Calculated properties

Q: What does PET-OMAD-S (machine-learned potential) give for CaZn2Sn2 (I4/mmm)?
A: The average volume per atom is 22.7 Å³/atom.

Q: What does PET-OMAD-S (machine-learned potential) give for ZnPdPtSc (#119)?
A: The average volume per atom is 15.3 Å³/atom.

Q: What does HISS give for Sc2AgAuAl2 (P3)?
A: The average volume per atom is 18.5 Å³/atom.

Q: What does LDA give for SnO2 (#227)?
A: The average volume per atom is 14.4 Å³/atom.
In experiments on SnO2 (P42/mnm), the volume is 11.92 Å³/atom (diffraction).

Q: What does SevenNet-l3i5 (machine-learned potential) give for AlSc2Se (#166)?
A: The average volume per atom is 21.4 Å³/atom.

Q: What does SevenNet-0 (machine-learned potential) give for PdTa (#123)?
A: The average volume per atom is 16.6 Å³/atom.

Task: estimate the r²SCAN result for Rh12Mn2WCr (#139).
Answer: average volume per atom 13.8 Å³/atom

Q: What does PBEsol give for Pd3Au4Mn2 (#12) (remark: not the ground state)?
A: The average volume per atom is 15.5 Å³/atom.

Q: What does MACE-MPA-0 (machine-learned potential) give for LaLu5IrTe2 (Amm2)?
A: The average volume per atom is 26.6 Å³/atom.

Q: What does r²SCAN give for ordered Mg0.2Cd0.8S (#119)?
A: The average volume per atom is 24.8 Å³/atom.

Task: estimate the HSE06 result for In5Hf3 (#65).
Answer: average volume per atom 21.8 Å³/atom

Q: What does MACE-MPA-0 (machine-learned potential) give for Al2Pt2Ba (#129)?
A: The average volume per atom is 21.5 Å³/atom.

Q: What does r²SCAN give for CsKLi2Cd2O4 (Cm)?
A: The average volume per atom is 16.5 Å³/atom.

Task: estimate the r²SCAN result for Ag3AuZn (#8).
Answer: average volume per atom 16.7 Å³/atom

Task: estimate the PBEsol result for GdBaO2 (#12).
Answer: average volume per atom 16.8 Å³/atom

Task: estimate the r2SCAN+D3(BJ) result for Re2ZnO8 (#164) (remark: doubtful: the pseudopotential, basis or grid may have caused an error).
Answer: average volume per atom 15.7 Å³/atom

Q: What does r²SCAN give for titanite-type AlCaSiO4F?
A: The average volume per atom is 10.8 Å³/atom.
As measured, it has a volume of 10.75 Å³/atom (diffraction).

Q: What does r²SCAN give for In5GeS4 (I4/m)?
A: The average volume per atom is 22.4 Å³/atom.

Q: What does PBEsol give for AgPrSb2 (#129)?
A: The average volume per atom is 24.3 Å³/atom.

Q: What does PET-OMAD-S (machine-learned potential) give for GaRhSr (#129)?
A: The average volume per atom is 23.0 Å³/atom.

Task: estimate the HSE06 result for NbMnCdZnO6 (#1).
Answer: average volume per atom 11.3 Å³/atom

Task: estimate the MACE-MPA-0 (machine-learned potential) result for SnPdZr (#62) (remark: doubtful: it relaxed to a cell whose proportions differ from the given one's by over 8%).
Answer: average volume per atom 19.2 Å³/atom
Experiment gives SnPdZr (F-43m) a volume of 21.05 Å³/atom (diffraction).

Q: What does PBEsol give for RhPSe (#198)?
A: The average volume per atom is 16.2 Å³/atom.

Task: estimate the PET-OMat-S (machine-learned potential) result for VMgO3 (#63).
Answer: average volume per atom 14.5 Å³/atom
As measured, VMgO3 (Cmmm) has a volume of 13.88 Å³/atom (diffraction).